Simulation summary

Q: What does DFT-PBE give for ordered MoS0.5Se1.5 [P-3m1, No. 164] (P-3m1-type order, 5% pairs of dissimilar atoms)?
A: The calculated band gap E_g is 0.41 eV.

Task: estimate the DFT-r2SCAN result for MnFe2O3 [Cmmm, No. 65].
Answer: magnetic moment 0.00 μB/atom

Q: What does MACE-MPA-0 (machine-learned potential) give for RuO2 [Pa-3]?
A: The E − E_rutile is 113.5 meV/atom.

Task: estimate the DFT-r2SCAN result for a sheet of TiS2.
Answer: mean in-plane stiffness (2D Young's modulus) 84.16 N/m

Task: estimate the DFT-PBE result for Pt2Pd2SiGe3 [Pm, No. 6].
Answer: avg. NN distance at the Pd site (10 neighbors) 2.754 Å

Q: What does DFT-r2SCAN give for TlSrWNbO6 [F-43m, No. 216]?
A: The calculated band gap E_g is 0.00 eV.

Task: estimate the optB88-vdW result for InGaS2 [R3m].
Answer: formation enthalpy -0.70 eV atom⁻¹

Task: estimate the HSE06@PBE result for ordered InSe0.75S0.25 [P3m1, No. 156] (under biaxial strain of +1.5% in the (0001) plane).
Answer: calculated band gap E_g 0.80 eV

Q: What does GFN1-xTB (tight binding) give for ordered Si0.5Ge0.5 [P63/mmc, No. 194]?
A: The mean atomic volume is 18.6 Å^3/atom.

Q: What does DFT-r2SCAN give for 4H-silicon carbide (+3% uniaxial deformation along [0001]) (remark: without LO-TO splitting)?
A: The highest-frequency Γ mode without LO–TO splitting is 880 cm-1.
In the lab, unstrained SiC (3C (zinc blende), F-43m) shows a highest zone-centre phonon of 797.5 cm⁻¹ (292 K, FTIR reflectance).

Q: What does DFT-PBE give for YScGa2N4 [Cm, No. 8] (remark: doubtful)?
A: The hole effective mass (harmonic mean over directions) is 0.598 m_e.

Task: estimate the GFN1-xTB (tight binding) result for 2H-niobium disulfide (remark: doubtful: it relaxed to a cell whose proportions differ from the given one's by over 8%).
Answer: density of electronic states g(E) within roughly 0.2 eV on either side of the Fermi level 1.461 states/eV per atom